Simulation summary

G0W0 with spin-orbit coupling gives orthorhombic tin monoselenide (Pnma) a calculated bandgap energy of 1.28 eV. Measurements on it find a band gap of 0.9 eV (orthorhombic).
HSE06+D3 gives ZrSeS2 (P2_1/m) a calculated bandgap energy of 1.14 eV.
HSE06 hybrid DFT gives AlLa3Te6 (Cmc2_1) a calculated bandgap energy of 1.77 eV.
r2SCAN meta-GGA gives Zn2HgMgSe4 (I-4) a calculated bandgap energy of 1.38 eV.
HSE06 hybrid DFT predicts that TaCa2K3O6 (C2/m) has a calculated bandgap energy of 5.66 eV.
HSE06 hybrid DFT predicts that Sn3Hf12AuO32 (P1) has a calculated bandgap energy of 1.99 eV.
HSE06 hybrid DFT gives SnHf3O8 (P-1) a calculated bandgap energy of 5.03 eV.
HSE06 hybrid DFT predicts that LaYSe3 (Pnma) has a calculated bandgap energy of 1.22 eV.
r2SCAN meta-GGA predicts that Zn2RhCa (Pnma) has a calculated bandgap energy of 0.00 eV.
HSE06 hybrid DFT predicts that Sn3Ca9O2 (P-3m1) has a calculated bandgap energy of 0.53 eV.
G0W0 with spin-orbit coupling predicts that wurtzite CdS (P63mc) has a calculated bandgap energy of 2.47 eV. Experiment gives CdS (P63mc) a band gap of 2.42 eV.
HSE06 hybrid DFT predicts that Al2MgCaBa2F14 (C2/c) has a calculated bandgap energy of 9.87 eV.
r2SCANh predicts that In26IrN27 (F-43m) has a calculated bandgap energy of 0.29 eV.
HSE06 hybrid DFT predicts that Al15TaSb12As4 (R3m) has a calculated bandgap energy of 0.98 eV.
HSEsol gives Zn16Cd16TeSe31 (Imm2) a calculated bandgap energy of 1.72 eV.
r2SCAN+rVV10 predicts that BeZnTe2 (P-4m2) has a calculated bandgap energy of 2.04 eV.
HSE06 hybrid DFT predicts that Mo6YGd3O24 (P1) has a calculated bandgap energy of 4.68 eV.
r2SCAN meta-GGA gives Sc2Mn3Ir (C2/m) a calculated bandgap energy of 0.00 eV.
HSE06 hybrid DFT gives sulphur dioxide (Aea2) a calculated bandgap energy of 4.09 eV.
HSE06 hybrid DFT gives Zn2SiTe4 (I-4) a calculated bandgap energy of 1.61 eV.
r2SCANh gives Sn2CdBeP4 (I-4) a calculated bandgap energy of 1.68 eV.
G0W0 with spin-orbit coupling gives Hg3In2Se6 (C2) a calculated bandgap energy of 1.11 eV.
G0W0 with spin-orbit coupling predicts that HgMg2Te3 (Cc) has a calculated bandgap energy of 2.26 eV.
G0W0 with spin-orbit coupling gives S12A7 (P1) a calculated bandgap energy of 5.04 eV.
r2SCAN+rVV10 predicts that Zr2BiO2 (I4/mmm) has a calculated bandgap energy of 0.00 eV.
HSE06 hybrid DFT gives tristrontium magnesium disilicate (C2/c) a calculated bandgap energy of 6.62 eV. When Sr3MgSi2O8 (monoclinic P21/a, P21/c) is measured, the band gap is 5.96 eV (powder, diffuse reflectance spectroscopy).
rev-vdW-DF2 predicts that antimony(III) phosphate (P2_1/m) has a calculated bandgap energy of 3.95 eV.
r2SCAN meta-GGA gives Zr8C4O (P-4m2) a calculated bandgap energy of 0.00 eV.
HSE06 hybrid DFT gives zirconium germanate (I4_1/a) a calculated bandgap energy of 5.81 eV.
HSE06 hybrid DFT gives GaY3O6 (Ia-3) a calculated bandgap energy of 3.48 eV. In the lab, GaY3O6 (Cmc21) shows a band gap of 5.49 eV (powder, UV-visible absorption).
HSE06 hybrid DFT predicts that HfZnN2 (P3m1) has a calculated bandgap energy of 3.36 eV.
HSE06 hybrid DFT gives LaCrO3 (Pnma) a calculated bandgap energy of 4.41 eV. Experiment gives it an optical gap of 3.4 eV (orthorhombic, optical measurement).